DFT results

YPtSb (#186), spin polarization neglected; DFT-PBE; calculated band-gap energy 0.00 eV [observed: YPtSb (F-43m): band gap = 0.16 eV (high-temperature resistivity)]
BaCa3Cu2 (Pm); DFT (r2SCAN); net magnetization 0.00 μ_B/atom
(Br2)(NH3)2 (#12); r²SCAN+D4; ΔEf -0.32 eV atom⁻¹ [observed: (Br2)(NH3)2 (solid): formation enthalpy = -64.8 kcal/mol (298 K)]
Cs2CdCrCl6 (I4/mmm); r²SCAN+rVV10; mean atomic volume 27.2 Å3/atom
ordered K0.5Na0.5TlS2 (#124); DFT (r2SCAN); mean atomic volume 24.8 Å3/atom
LaZrN2Cl (P3m1); r²SCANh; net magnetization 0.00 μ_B/atom
RbPd2As2 (#139); DFT (r2SCAN); modulus of rigidity 17 GPa; E-modulus 44 GPa
U2O5 (Cmcm); r²SCAN+U; net magnetization 0.00 μ_B/atom
(H3O)Br·H2O (#2); r²SCAN+rVV10; net magnetization 0.00 μ_B/atom
NaPbSbTe3 (Cc); r²SCAN+rVV10; ΔEf -0.51 eV atom⁻¹
PbPdO2 (#74); hybrid DFT (HSE06); net magnetization 0.00 μ_B/atom
Fe2O3 (#5); r²SCAN+U; formation energy ΔEcp relative to the most competing phases 46 meV atom⁻¹
cubic CoSe2 (#205); DFT (r2SCAN); ΔEf -0.33 eV atom⁻¹ [observed: formation enthalpy = -105.5 kJ/mol (298.15 K, selected mean of calorimetric and electrochemical cell values)]
CdInAlSe4 (#82); r²SCAN+rVV10; net magnetization 0.00 μ_B/atom
FePO4 (#15); r²SCAN+U; net magnetization 0.00 μ_B/atom
Si2H(OH) (#8); DFT-PBE; mean atomic volume 17.3 Å3/atom